{"compound": "SnPb₄Ge₅", "space_group": "I4̄m2, tetragonal", "method": "DFT-PBE", "volume per atom [Å³ per atom]": 33}
{"compound": "SnGeO4", "space_group": "P21/c", "method": "PET-OMat-S (machine-learned potential)", "volume per atom [Å³ per atom]": 11}
{"compound": "Pb₃GeO₄", "space_group": "Cm, monoclinic", "method": "rev-vdW-DF2", "volume per atom [Å³ per atom]": 18}
{"compound": "WMoTe₄", "space_group": "Cm, monoclinic", "system": "at 4 GPa", "method": "PBE+D3(BJ)", "volume per atom [Å³ per atom]": 23}
{"compound": "In2O3", "space_group": "Pnma", "method": "DFT-PBE", "volume per atom [Å³ per atom]": 13, "expt.": "In2O3 (R-3c): volume = 12.61 Å³/atom (diffraction)"}
{"compound": "Ge₂SnN₄", "space_group": "Pm, monoclinic", "method": "DFT (r2SCAN)", "volume per atom [Å³ per atom]": 14}
{"compound": "W₂Re₂SSe₇", "space_group": "P3m1, trigonal", "method": "DFT (LDA)", "volume per atom [Å³ per atom]": 19}
{"compound": "In₄PAs₃", "space_group": "R3m, rhombohedral", "system": "+1.5% biaxial strain in the (0001) plane", "method": "PBE+D3(BJ)", "volume per atom [Å³ per atom]": 29}
{"compound": "Rb2VPAs", "space_group": "Immm", "system": "at 1.5 GPa", "method": "DFT-PBEsol", "volume per atom [Å³ per atom]": 26}
{"compound": "Au₃CuNi₂Sn₂", "space_group": "Amm2, orthorhombic", "method": "DFT-PBEsol", "volume per atom [Å³ per atom]": 16}
{"compound": "Al2CO", "space_group": "F-43m", "method": "SevenNet-l3i5+D3(BJ) (machine-learned potential)", "volume per atom [Å³ per atom]": 11}
{"compound": "BaCaOSe", "space_group": "P4/mmm, tetragonal", "system": "at 3 GPa", "method": "CHGNet 0.3.0 (machine-learned potential)", "volume per atom [Å³ per atom]": 24}
{"compound": "Mg₂SSe", "space_group": "P3m1, trigonal", "system": "at 1 GPa", "method": "r2SCAN+D3(BJ)", "volume per atom [Å³ per atom]": 24}
{"compound": "SnSi₄C₇", "space_group": "P6̄, hexagonal", "method": "GFN1-xTB (tight binding)", "volume per atom [Å³ per atom]": 13}
{"compound": "AgCuO₄", "space_group": "Amm2, orthorhombic", "system": "at 5 GPa", "method": "PET-MAD-S 1.6 (machine-learned potential)", "volume per atom [Å³ per atom]": 10}
{"compound": "ZrPtSi₄", "space_group": "Amm2, orthorhombic", "system": "at 3 GPa", "method": "DFT-PBEsol", "volume per atom [Å³ per atom]": 15}